At the PET-OMAD-S (machine-learned potential) level, luzonite Ga₀.₇₅Al₀.₂₅As (at 2 GPa) shows a V/N of 22.1 Å3/atom. According to DFT (PBE), VNiNa₂O₄ (space group C2/m) has a lattice parameter a of 10.81 Å, a b-axis lattice constant of 3.047 Å, a c-axis lattice parameter of 5.178 Å, a crystal density of 4.335 g/cm3, an average distance from each atom to its closest neighbor of 2.068 Å and a cell angle beta (conventional cell) of 99.52 °. According to PBE0@PBE, TlCsP₂S₆ (space group Imm2) (+1.2% biaxial strain parallel to (100)) has a calculated minimum vertical band gap of 3.552 eV. According to DFT (PBE), CuAgAs₂Te₂ (space group Pmn2₁) has a density of states within about 0.4 eV of the Fermi energy of 0.237 states/eV per atom. At the MACE-MPA-0 (machine-learned potential) level, Be₃MgO₄ (space group P3m1) shows an isotropic shear modulus μ (Hill approximation) of 77.74 GPa, an E_Hill of 201.1 GPa, an elastic stiffness coefficient c11 of 283.4 GPa, an elastic stiffness coefficient c12 of 95.16 GPa, an elastic stiffness coefficient c13 of 87.17 GPa and an elastic stiffness coefficient c33 of 363.1 GPa. According to DFT-LDA, a 2D form of BiTeI (under an in-plane biaxial strain of -0.75%) has a lowest zone-center optical phonon frequency (negative if imaginary) of 72.64 cm-1. In experiments on unstrained SrF2 (Fm-3m), the volume is 15.54 Å³/atom (diffraction). According to DFT (PBEsol), cubic SrF2 (space group Fm-3m) (-2.25% biaxial strain in the (001) plane) has a V/N of 15.5 Å3/atom. According to DFT (PBEsol), a 2D form of TiSSe (remark: doubtful) has a work function of 5.49 eV. According to GW (G0W0@LDA), HfZrO4 (space group P-4m2) has a calculated VBM–CBM gap of 6.03 eV. At the optB88-vdW level, ordered InSe₀.₅S₀.₅ (space group R3m) (+0.75% biaxial strain parallel to (0001)) shows an E_strained − E_unstrained of 0.769 meV per atom and a direction-averaged in-plane stress σip (positive for tension) of 0.534 GPa. At the DFT (r2SCAN) level, SnNiAu₂ (space group F4̄3m) shows a density of states within about 0.2 eV of the Fermi energy of 0.497 states/eV per atom and a ⟨vF⟩ of 7.038 10⁵ m/s. At the PBE+rVV10L level, NbAg (space group Pm-3m) shows a density of states within about 0.2 eV of the Fermi energy of 0.855 states/eV per atom, a ⟨vF⟩ of 3.549 10⁵ m/s and a ΔE (vs. Cmmm phase) of 280.2 meV per atom. At the DFT (PBEsol) level, BaCdSb2 (space group I4/mmm) (-1.5% biaxial strain in the (001) plane) shows a calculated VBM–CBM gap of 0.00 eV. At the RPBE level, Nb₂MgSrO₆ (space group P4/mmm) (remark: doubtful: it includes the strain energy of another functional's geometry) shows a formation energy of -2.30 eV per atom. According to DFT (PBEsol), Sr₄Cs (space group R3̄m) has a formation energy of 0.07 eV per atom. At the Stillinger-Weber (force field) level, Cd4Te3Se (space group P-43m) (+3% biaxial strain in the (111) plane) (remark: without LO-TO splitting) shows a highest Γ-point phonon frequency of 220 cm-1.